Compound	Space group	Functional	Volume per atom [Å^3/atom]	experiment
ZnBeS2	Pmc2_1, orthorhombic	DFT (r2SCAN)	16.9	-
Cd3ZnSe4	P-43m, cubic	r2SCAN+rVV10	26.8	-
Ti13Ta2NbN16	P4/mmm, tetragonal	DFT (r2SCAN)	9.7	-
BaRuSi	P4/nmm, tetragonal	DFT (r2SCAN)	29.8	-
WPt7	Fm-3m, cubic	DFT (r2SCAN)	15.3	-
Sc9Co4Ga2Si	P4/mmm, tetragonal	DFT (r2SCAN)	17.8	-
PbHg10RuSe4S8	P1, triclinic	r2SCAN+rVV10	23.6	-
Mg6PdO8	Fm-3m, cubic	DFT (r2SCAN)	9.9	-
gamma-magnesium orthogermanate	-	DFT (r2SCAN)	10.0	volume = 10.01 Å³/atom (diffraction)
Gd3Lu4ScH8O8	P1, triclinic	DFT (r2SCAN)	13.2	-
Rb8MnW3O16	Pm, monoclinic	r2SCAN+U	20.1	-
V2W4O17	C2/m, monoclinic	DFT (r2SCAN)	14.3	-
KPtGa2	P2_1/c, monoclinic	r2SCAN+rVV10	24.3	-
AcWN3	R3c, rhombohedral	r2SCAN+rVV10	13.4	-
CaNi4Al	Cmmm, orthorhombic	DFT (PBEsol)	13.8	-
β-manganese orthogermanate	-	r2SCAN+U	11.4	-
RuBe3	P63/mmc	DFT (r2SCAN)	9.3	-
sodium metaphosphate	I4_1/a, tetragonal	DFT (r2SCAN)	12.7	NaPO3 (P21/c): volume = 13.12 Å³/atom (diffraction)
La18InSn4VO36	P3, trigonal	DFT (r2SCAN)	17.3	-
Sc5SiSe4	I4/m, tetragonal	r2SCAN+rVV10	20.3	-
Mn3ScN4	Pm-3m, cubic	DFT (r2SCAN)	9.8	-
Mg4AgPb3	P4/mmm, tetragonal	DFT (r2SCAN)	23.6	-
MnCo2NiAl4	R-3m	DFT (r2SCAN)	12.2	-
LaAlSi2	P-3m1, trigonal	DFT (r2SCAN)	21.7	volume = 21.80 Å³/atom (diffraction)